Simulation summary

Formula, Space group, System, Theory, Remark, Result, observed
Cs2LiYBr6, Fm-3m, -, LDA, -, calculated minimum direct energy gap 3.831 eV, band gap = 5.7 eV
monoclinic Cd2IrSr, Cm, -, HSE06, -, calculated VBM–CBM gap 0.00 eV, -
cubic Ir7Rh, Fm-3m, -, GFN1-xTB (tight binding), -, G_H 107.7 GPa; E_VRH 276.2 GPa; elastic tensor component C11 346.9 GPa; elastic tensor component C12 142.9 GPa; elastic tensor component C44 111.7 GPa; isotropic Poisson ratio (VRH) 0.282, -
trigonal LiRbGeF6, P312, +2.4% shear strain between [0001] and [1-100], r2SCAN, -, ⟨d_NN⟩ 1.935 Å; minimum first-shell distance around Li 2.027 Å; d_max from Li to its first coordination shell 2.033 Å, -
tetragonal AlTiTa2N2, P4/nmm, -, PET-MAD-S 1.6 (machine-learned potential), -, compression modulus 204 GPa, -
tetragonal Rh3V2Mg, P4/mmm, -, PET-OMat-S (machine-learned potential), -, compression modulus 152 GPa, -
rhombohedral In2Zn3O6, R3m, -, HSE06, -, atomic volume 12.8 Å3/atom, -
B1 strontia, -, +2.25% uniaxial strain along [001], r2SCAN, -, atomic volume 17.5 Å3/atom, unstrained SrO (Fm-3m): volume = 17.18 Å³/atom (diffraction)
GeCu, P63/mmc, -, r2SCAN, -, calculated VBM–CBM gap 0.00 eV, -
Cu3Au-type InPt3, -, "+3.6% uniaxial strain along [001], other dimensions held", PET-OMat-S (machine-learned potential), -, elastic strain energy 14.89 meV atom⁻¹; stress along the uniaxial loading direction (positive for tension) 7.664 GPa, -
monoclinic InTlCaBr2Cl2, Cm, -, LDA, -, calculated VBM–CBM gap 2.71 eV, -
monoclinic niobium diphosphide (NbP2), C2/m, -0.5% biaxial strain in the (001) plane, PBEsol+DMFT, -, maximum long-time d-shell magnetic moment in the paramagnetic phase 0.000 μ_B; highest instantaneous on-site magnetic moment of the d electrons 1.695 μ_B; QP mass enhancement 1.045, -
CsCl-type ruthenium monoaluminide, -, -, revTPSS, -, average DOS within approximately ±0.4 eV of the Fermi level 0.774 states/eV per atom, -
CaLiScIn, F-43m, -, PBEsol, -, atomic volume 23.9 Å3/atom, -
In2PAs, R-3m, -, PBEsol, -, G_H 27.95 GPa; E_VRH 71.68 GPa; elastic tensor component C11 94.80 GPa; elastic tensor component C12 35.42 GPa; elastic tensor component C13 27.12 GPa; elastic tensor component C33 126.2 GPa, -
LaYO2, R-3m, -, r2SCANh, -, atomic volume 20.8 Å3/atom, -
monoclinic sodium aurate (NaAuO2), C2/m, -, vdW-DF, -, formation enthalpy -0.90 eV atom⁻¹, -
CaZn, Pm-3m, -, BEEF-vdW, -, atomic volume 25.9 Å3/atom, -
hexagonal CdBaSe2, P63/mmc, -, PBEsol, -, compression modulus 52 GPa, -
monoclinic GaTlMg2Li2O6, C2, -, PBEsol, -, transverse elastic wave velocity in the polycrystal 3.563 km/s; Debye temperature from elastic wave velocities 548.1 K, -
cubic Cu6IrSc, Fm-3m, -, PBEsol, -, average DOS within approximately ±0.2 eV of the Fermi level 0.488 states/eV per atom; G_H 44.55 GPa; E_VRH 122.9 GPa; elastic tensor component C11 188.0 GPa; elastic tensor component C12 160.5 GPa; elastic tensor component C44 92.50 GPa, -
cubic CoMn2Ge, F-43m, +3% shear strain between [110] and [001], r2SCAN, "doubtful: the run may have ended in a false, metastable or unconverged electronic or spin state", magnetic moment per atom 2.23 μB/atom, "unstrained CoMn2Ge (F-43m): saturation moment per atom = 0.7475 μB (polycrystal, 5 K, SQUID)"
orthorhombic chromium monophosphide (CrP), Cmcm, -, LDA, doubtful: it includes the strain energy of another functional's geometry, formation enthalpy -0.40 eV atom⁻¹, CrP (Pnma): formation enthalpy = -106.7 kJ/mol (298 K)
gallium(III) arsenide (GaAs), -, +2% biaxial strain in the (110) plane, PBEsol+D3, -, elastic strain energy 8.489 meV atom⁻¹; ⟨σ_∥⟩ (tension positive) 2.939 GPa, -